## ZrSSe in P2_1/m, #11, +0.75% biaxial strain in the (100) plane
r²SCAN results
calculated Eg (direct): 1.211 eV

## HfSn2S6 in P-3m1
HSE06+D3(BJ) results
calculated Eg (direct): 2.444 eV

## BiLi4K2Sb in Pmm2, #25
GGA-PBEsol results
calculated Eg (direct): 0.579 eV

## Mg2C3 in C2/m, #12, +3.6% uniaxial strain along [001], other dimensions held
DD-RSH-CAM results
calculated Eg (direct): 3.086 eV

## scheelite-type MoSrO4 in I4_1/a, #88, +1.5% biaxial strain in the (001) plane
HSE06 results
calculated Eg (direct): 5.243 eV

## YLaO4 in P1, #1, +3% biaxial strain in the (010) plane
HSE06 results
calculated Eg (direct): 4.721 eV
strain energy: 13.88 meV atom⁻¹
mean biaxial stress (tension positive): 4.913 GPa

## InCdAsS in R3m, #160
WC results
remark: doubtful: the gap is so narrow that the bands may be crossed or inverted
calculated Eg (direct): 0.091 eV

## InCd2PN4 in Pmn2_1, #31
SOGGA11-X results
calculated Eg (direct): 3.359 eV

## Li2MgSiSe3S in P1, on the lattice of Li2MgGeSe3S
HSE06 results
calculated Eg (direct): 4.014 eV

## TiSn3S5Se3 in R3m
HSE12s results
calculated Eg (direct): 1.051 eV

## ordered In0.75Al0.25P in R3m, #160, +0.75% shear strain between [11-20] and [0001]
DD-PBE0 results
calculated Eg (direct): 1.735 eV
measured: In0.75Al0.25P (alloy, P63mc): band gap = 2.05 eV (nanostructure, 300 K, cathodoluminescence)

## ordered Ga0.8Al0.2P0.6As0.4 in R3m, #160
r²SCAN results
calculated Eg (direct): 1.663 eV

## ordered Hf0.5Zr0.5O2 in Cmmm, #65
LDA results
calculated Eg (direct): 3.677 eV

## Mg3Zn3SnO8 in C2/m
DD-RSH-CAM results
calculated Eg (direct): 5.452 eV

## CaY2TiO6 in R3, on the lattice of CaIn2TiO6
evGW@r2SCAN results
calculated Eg (direct): 7.221 eV

## wolframite-type NbInO4
HSE06 results
calculated Eg (direct): 4.941 eV

## ZnBeTe2 in R3m, #160, +4.5% biaxial strain in the (0001) plane
HSE06 results
calculated Eg (direct): 2.404 eV

## HfCaN2 in I4_1/amd, #141
HSE06 results
calculated Eg (direct): 1.078 eV

## TaAg3SSe3 in R3m, #160, -2.25% biaxial strain in the (0001) plane, other dimensions held
DD-RSH-CAM results
calculated Eg (direct): 3.608 eV

## In2BNP2 in Cm
HSE06 results
remark: doubtful
calculated Eg (direct): 0.637 eV

## WBiBaNaO6 in F-43m, #216
DD-PBE0 results
calculated Eg (direct): 2.954 eV

## Al3BP4 in Amm2, #38
PBEsol+SOC results
calculated Eg (direct): 0.966 eV

## CaBa2Se3 in P-3m1, #164
LDA results
calculated Eg (direct): 2.158 eV

## AlCuBeSe3 in Cm, #8
r2SCAN+D4 results
calculated Eg (direct): 1.740 eV